DFT results

* baddeleyite-type NbNO: PBEsol formation energy -1.92 eV per atom
* InAl2Sb3 (P3m1, trigonal), pressurized to 3 GPa: HSE06@PBE calculated smallest direct gap 1.593 eV
* B2 MgAg (Pm-3m), +1.5% uniaxial strain along [110]: PBE+SOC density of states within about 0.2 eV of the Fermi level 0.274 states/eV per atom, mean Fermi velocity 12.64 10⁵ m/s, energy relative to the unstrained cell 1.210 meV/atom, uniaxial stress, positive in tension 1.500 GPa
* Ga4AlAs5 (Imm2, orthorhombic), -2.25% axial strain in the [100] direction: PBE+D3 electron effective mass 0.04 electron masses
* AuCu3-type LuGa3: PBEsol volume 17.7 Å³ per atom; vs measured: volume 18.11 Å³/atom (diffraction)
* Ba3ZrTi2O9 (P4mm, tetragonal), pressurized to 5 GPa: PBEsol (remark: doubtful) hole mass (harmonic mean over directions) 1.235 m_e
* Zn4WO7 (F-43m): PBE calculated smallest direct gap 2.925 eV
* Tl3As5O9 (P31m): SevenNet-l3i5 (machine-learned potential) (remark: without LO-TO splitting) highest zone-center phonon 792 cm⁻¹
* CuHgO2 (P3m1, trigonal): r2SCAN density of states within about 0.2 eV of the Fermi level 0.775 states/eV per atom, mean Fermi velocity 1.945 10⁵ m/s
* MoReSe3S, two-dimensional (2D) nanosheet, -1.2% uniaxial strain along the shortest lattice vector: LDA work function 4.50 eV
* β-molybdenum digermanide: PBE formation energy -0.16 eV per atom
* Rb5Au3 (P3m1, trigonal): PET-OMAD-S (machine-learned potential) formation energy -0.01 eV per atom
* Mg4As2Se (P-6m2, hexagonal): rVV10 electron effective mass 0.11 electron masses
* Co2PtNi5 (Cmmm, orthorhombic): MACE-MPA-0 (machine-learned potential) shear modulus (Hill average) 105.2 GPa, Young's modulus (Hill average) 272.2 GPa
* InAl2P2As (Imm2, orthorhombic): PET-OMat-S (machine-learned potential) formation energy -0.46 eV per atom
* zinc-blende indium phosphide (F-43m, cubic), (001) biaxial strain, ε = -1.5%: Vashishta (force field) energy relative to the unstrained cell 3.476 meV/atom, mean in-plane stress, positive in tension -1.486 GPa